Calculated properties

hexagonal NaCaP in P6̄2m, hexagonal by r2SCAN+rVV10 → mean atomic volume 22.4 Å³/atom
rhombohedral ordered Rb₀.₅Na₀.₅Br in R3̄m, rhombohedral by r2SCAN+rVV10 → mean atomic volume 32.3 Å³/atom
NaZnP in Pnma by HSE06+D3 → mean atomic volume 16.7 Å³/atom
cubic CuAu₃ in Pm3̄m, cubic by DFT-r2SCAN → mean atomic volume 16.2 Å³/atom; vs experiment: volume = 15.58 Å³/atom (diffraction)
hexagonal Li2O2 in P63/mmc by DFT-r2SCAN → mean atomic volume 8.0 Å³/atom; vs experiment: volume = 8.37 Å³/atom (diffraction)
tetragonal ordered PbHf₀.₅Ti₀.₅O₃ in I4mm, tetragonal by DFT-HSE06 → mean atomic volume 13.4 Å³/atom
orthorhombic Li₂MnO₃ in Immm, orthorhombic by r2SCAN+U → mean atomic volume 8.0 Å³/atom; vs experiment: Li2MnO3 (C2/m): volume = 8.24 Å³/atom (diffraction)
TiNbSbO6 in P21/c by DFT-r2SCAN → mean atomic volume 12.1 Å³/atom
monoclinic Na₂Cd₂TeO₆ in C2/m, monoclinic by r2SCAN+rVV10 → mean atomic volume 13.4 Å³/atom
hexagonal CsSnP in P6₃mc, hexagonal by rev-vdW-DF2 → mean atomic volume 33.5 Å³/atom
orthorhombic ordered Cs₀.₂Na₀.₂Li₀.₆Cl in Amm2, orthorhombic by DFT-r2SCAN → mean atomic volume 24.1 Å³/atom
orthorhombic FeNiBe₃ in Cmcm, orthorhombic, ISPIN = 1 by DFT-r2SCAN → mean atomic volume 8.5 Å³/atom